Computed values

PBEsol run on orthorhombic PdAuNb [Cmme] (remark: doubtful: it relaxed to a cell whose proportions differ from the given one's by over 8%) finished: volume = 16.3 Å3/atom
LDA run on hexagonal Sc₂NS [P6₃/mmc] finished: volume = 13.6 Å3/atom
r²SCAN run on trigonal BiSrCsBr₆ [P312] finished: volume = 45.2 Å3/atom
HSE06 run on cubic GaRhNbLi [F-43m] finished: volume = 14.0 Å3/atom
rVV10 run on triclinic gold(III) bromide (AuBr₃) [P-1], at 3 GPa finished: volume = 26.9 Å3/atom; vs experiment: AuBr3 (P21/c) at ambient pressure: volume = 30.66 Å³/atom (diffraction)
r²SCAN run on trigonal lithium niobate, -0.5% isotropic strain within the (0001) plane finished: volume = 10.5 Å3/atom; vs experiment: unstrained LiNbO3 (R3c): volume = 10.55 Å³/atom (diffraction)
HISS run on rhombohedral Cu₃Mg₂Sb [R-3m] finished: volume = 16.7 Å3/atom
r²SCAN run on rhombohedral silver indium selenide (AgInSe₂) [R-3m], uniaxial strain ε = -0.75% along [1-100] finished: volume = 22.5 Å3/atom; vs experiment: unstrained AgInSe2 (I-42d): volume = 27.27 Å³/atom (diffraction)
r²SCAN run on rhombohedral Y₂ZnGeO₆ [R-3] finished: volume = 11.1 Å3/atom
SCAN run on trigonal B₂NP [P3m1], at 4 GPa finished: volume = 8.6 Å3/atom
PET-OMAD-S (machine-learned potential) run on trigonal IrAgCs₂Cl₆ [P-3m1] finished: volume = 29.0 Å3/atom
PBEsol run on tetragonal AlGaSc₂N₄ [P4/mmm], +1.2% isotropic strain within the (001) plane finished: volume = 10.3 Å3/atom
r²SCAN+rVV10 run on tetragonal Al₃Ir₄Mo [P4/mmm] finished: volume = 13.9 Å3/atom
PET-MAD-S 1.6 (machine-learned potential) run on rhombohedral Al₃GaZn₂O₈ [R-3m], -1.2% isotropic strain within the (0001) plane finished: volume = 9.5 Å3/atom
HSE06+D3(BJ) run on As2OSeS [P1], -0.8% biaxial strain in the (010) plane finished: volume = 20.0 Å3/atom
HSE06 run on tetragonal RhIr₂V [P4/mmm], -2% isotropic strain within the (110) plane finished: volume = 13.1 Å3/atom